MoSe2, freestanding sheet, -1% biaxial strain in its plane; CHGNet 0.3.0 (machine-learned potential); strain-induced change in total energy: 3.034 meV atom⁻¹; mean in-plane stress (σ_xx + σ_yy)/2 (negative in compression): -1.609 N/m
AgCs2SbI6 [P4/mmm], +2.4% biaxial strain in the (100) plane; PBEsol (remark: doubtful); strain-induced change in total energy: 5.407 meV atom⁻¹
hexagonal Co2Ge [P6_3/mmc]; PBEsol; lattice parameter along the a axis: 3.948 Å; c-axis length: 4.930 Å; crystallographic density D_x: 9.506 g/cm³; mean nearest-neighbor separation: 2.341 Å [expt.: a = 3.914, c = 5.004 Å (X-ray diffraction), density 8.91 g/cm³ (hexagonal)]
SrAl4 [I4/mmm]; PBE (remark: without LO-TO splitting); top zone-centre optical mode: 363 1/cm
PbBaP [P-6m2]; MACE-MPA-0 (machine-learned potential) (remark: without LO-TO splitting); top zone-centre optical mode: 150 1/cm
NbTaPdS6, freestanding sheet, +6% uniaxial strain along a shortest lattice vector, other dimensions held; PBE; workfunction: 5.8 eV
WO3 [P4/nmm]; PBEsol; calculated minimum direct band gap: 0.542 eV [expt.: WO3 (P21/c): smallest direct gap 3.5 eV (direct optical gap, photoelectrochemical)]
Hg2Ca3 [P4/mbm]; SevenNet-l3i5 (machine-learned potential) (remark: without LO-TO splitting); top zone-centre optical mode: 165 1/cm
tetragonal rutile SnO2, +3% biaxial strain in the (001) plane; PBE; average volume per atom: 13 Å³/atom [expt.: unstrained SnO2 (P42/mnm): volume 11.97 Å³/atom (diffraction)]
Cu5Cd3O8 [Imm2]; LDA; near-Fermi-level density of states (DOS, window half-width ≈ 0.4 eV): 0.391 states/eV per atom; maximum local spin moment: 0.001 μ_B
cubic AlP; GFN1-xTB (tight binding); Voigt–Reuss–Hill shear modulus: 37.88 GPa; isotropic Young's modulus in the Voigt–Reuss–Hill (VRH) scheme: 96.13 GPa; C11: 102.6 GPa; C12: 52.70 GPa; C44: 50.13 GPa; Poisson's ratio (Voigt–Reuss–Hill average): 0.269
Li2PbSbBi [P4mm]; PBEsol; near-Fermi-level density of states (DOS, window half-width ≈ 0.2 eV): 0.434 states/eV per atom